Q: What does BLYP give for Al2Ru in Fm-3m (on the lattice of Al2Cu)?
A: The density of states within about 0.2 eV of the Fermi level is 0.424 states/eV per atom and the mean Fermi velocity is 7.492 10⁵ m/s.

Q: What does DFT (r2SCAN) give for wurtzite cadmium(II) telluride in #186?
A: The density is 5.647 g/cm³, the mean distance to the nearest neighbour is 2.840 Å, the lattice constant a is 4.632 Å, the lattice constant c is 7.597 Å and the shortest distance from Cd to another atom is 2.840 Å.
Experiment gives CdTe (P63mc) a density of 5.9 g/cm³ (wurtzite, 300 K) and a = 4.57, c = 7.47 Å.

Task: estimate the DFT (r2SCAN) result for trigonal Sn3SSeTe in P3m1 (remark: doubtful: the gap is so narrow that the bands may be inverted).
Answer: hole mass (harmonic mean over directions) 0.255 m_e

Q: What does LAK give for Ag2TaSbO6 in R-3?
A: The hole mass (harmonic mean over directions) is 1.998 m_e.

Q: What does DFT (r2SCAN) give for Mg<sub>6</sub>CdZnO<sub>8</sub> in #12 (remark: doubtful: it includes the strain energy of another functional's geometry)?
A: The formation energy is -2.59 eV/atom.

Task: estimate the DFT-PBEsol result for SbO<sub>2</sub>F in #123.
Answer: density of states within about 0.2 eV of the Fermi level 0.127 states/eV per atom

Q: What does DFT-PBEsol give for hcp hafnium metal?
A: The volume is 21.7 Å³/atom.
In the lab, it shows a volume of 22.35 Å³/atom (diffraction).

Task: estimate the DFT-PBEsol result for SrCaTi<sub>2</sub>O<sub>6</sub> in #121 ((001)-plane biaxial strain: +1.6%).
Answer: calculated band gap 2.08 eV

Task: estimate the GFN1-xTB (tight binding) result for Ga<sub>2</sub>AlAs<sub>3</sub> in #156 (P3m1 chemical order, 33% hetero-pairs).
Answer: volume 23.2 Å³/atom

Q: What does vdW-DF-C09 give for MgZnO2 in P3m1 (P3m1 order with 17% unlike pairs) (remark: doubtful: it includes the strain energy of another functional's geometry)?
A: The energy relative to the P3m1 order with 33% unlike pairs is 6.899 meV/atom.

Task: estimate the DFT (r2SCAN) result for a 2D sheet of Ga<sub>4</sub>SeS<sub>3</sub> (+1.6% in-plane uniaxial strain perpendicular to the shortest lattice vector, other dimensions fixed).
Answer: mean distance to the nearest neighbour 2.361 Å, height between the outermost atoms 4.673 Å, shortest distance from S to its first shell of neighbours 2.341 Å and longest distance from S to its first shell of neighbours 2.368 Å

Task: estimate the DFT-PBE result for TiNbO4 in P-4m2 (at 5 GPa).
Answer: net magnetic moment 0.16 μB/atom